{"formula": "hexagonal CaO", "sg": "P63mc", "xc": "LDA", "remark": "doubtful: it includes the strain energy of another functional's geometry", "formation enthalpy [eV atom⁻¹]": -3.1, "experiment": "CaO (Fm-3m): formation enthalpy -635.09 kJ/mol"}
{"formula": "Sc4SbTe2Se", "sg": "I4/mmm", "xc": "MACE-MPA-0 (machine-learned potential)", "remark": "without LO-TO splitting", "ω_max(Γ) [cm⁻¹]": 213}
{"formula": "HgBr2", "sg": "Cmc21", "case": "at 1.5 GPa", "xc": "optB88-vdW", "remark": "doubtful", "volume [Å^3/atom]": 27, "experiment": "HgBr2 (Cmc21) at ambient pressure: volume 32.73 Å³/atom (diffraction)"}
{"formula": "orthorhombic MgVO3", "sg": "Cmcm", "case": "-3% biaxial strain in the (010) plane, other dimensions held", "xc": "LDA+U", "electron band mass [m₀]": 2.41}
{"formula": "trigonal Nb2Co4Al3", "sg": "P-3m1", "xc": "GGA-PBEsol", "remark": "without LO-TO splitting", "ω_max(Γ) [cm⁻¹]": 344}
{"formula": "orthorhombic BaMn2N3", "sg": "Cmcm", "xc": "LAK", "DOS near E_F (about ±0.4 eV) [states/eV per atom]": 0.504}
{"formula": "La4LuZr3Bi2Sb2", "sg": "C2", "xc": "GGA-PBEsol", "DOS near E_F (about ±0.4 eV) [states/eV per atom]": 1.216}
{"formula": "orthorhombic C4H10NO5Re", "sg": "Pca21", "case": "at 1 GPa", "xc": "HSE06+D3", "volume [Å^3/atom]": 9, "experiment": "C4H10NO5Re (Pca21) at ambient pressure: volume 9.40 Å³/atom (100 K, diffraction)"}
{"formula": "Hf4CN2", "sg": "P1", "case": "P1 order with 75% unlike pairs", "xc": "optB88-vdW", "DOS near E_F (about ±0.4 eV) [states/eV per atom]": 0.296}
{"formula": "B2S2O9", "sg": "C2", "case": "at 6 GPa", "xc": "r2SCAN+D3(BJ)", "harmonic average of the effective mass of holes over crystal directions [m₀]": 2.242}
{"formula": "trigonal SnReMoS6", "sg": "P3m1", "xc": "r2SCAN+rVV10", "formation enthalpy [eV atom⁻¹]": -0.5}
{"formula": "NiAs-type NbS", "sg": "P63/mmc", "case": "at 2.5 GPa", "xc": "BLYP", "volume [Å^3/atom]": 17, "experiment": "NbS (P63/mmc) at ambient pressure: volume 15.42 Å³/atom (diffraction)"}